HfZr₃N₄ (space group P4/mmm), -2.4% biaxial strain in the (001) plane by RPBE (remark: doubtful: it includes the strain energy of another functional's geometry) => strain energy 42.12 meV per atom
V₄Fe₃AgO₁₂ (space group R-3) by PBE+U => cell parameter a 10.52 angstrom, lattice constant c 6.573 angstrom
Cd₆S₅Se (space group P3m1) by MACE-MPA-0 (machine-learned potential) => min. optical phonon freq. at Γ (imag. as negative) 22.63 cm-1
TaSbO5 (space group I4mm), at 20 GPa by LAK => theoretical E_gap 1.64 eV
Cd₂HgZnS₄ (space group P3m1) by DFT-PBEsol => theoretical minimum direct energy gap 0.579 eV
MgTe₃ (space group P-42₁m) by DFT-PBEsol => min. optical phonon freq. at Γ (imag. as negative) 29.84 cm-1
SnSi₇C₈ (space group Pm) by optB86b-vdW => me* 0.35 mₑ
ScHfFe₄ (space group F-43m) by rev-vdW-DF2 (remark: doubtful: it includes the strain energy of another functional's geometry) => ΔHf -0.34 eV atom⁻¹
SnSi4Ge5 (space group I-4), -0.5% uniaxial strain along [001] by DFT-PBEsol => mean atomic volume 22.6 Å^3/atom
ScGaN₂ (space group P3m1), on the lattice of InGaN2 by DFT-PBE => shear modulus (VRH average) 59.02 GPa, E_VRH 151.9 GPa, elastic modulus C11 218.4 GPa, elastic modulus C12 78.35 GPa, elastic modulus C13 69.31 GPa
hcp Hf by PBE+SOC => N(E) within ~0.2 eV of EF 0.807 states/eV per atom
C40 TaSi2 (space group P6422) by DFT-PBE => N(E) within ~0.2 eV of EF 0.350 states/eV per atom
MoCoSi (space group P-62m), -1.5% uniaxial strain along [11-20] by DFT (LDA) => theoretical E_gap 0.00 eV
NbMoS₄ (space group P-6m2), at 0.5 GPa by rev-vdW-DF2 => theoretical E_gap 0.00 eV
CdCl2-type NiCl2 (space group R-3m), +1% biaxial strain in the (0001) plane by r2SCAN+rVV10 => mean atomic volume 19.8 Å^3/atom [observed: unstrained NiCl2 (R-3m): volume = 20.31 Å³/atom (diffraction)]
HgCdSeTe (space group Pmm2) by DFT (r2SCAN) => cell parameter a 4.515 angstrom, unit-cell parameter b 4.518 angstrom, lattice constant c 6.330 angstrom, mass density 6.682 g cm⁻³, mean nearest-neighbour distance 2.724 angstrom, minimum distance from Cd to its nearest neighbors 2.682 angstrom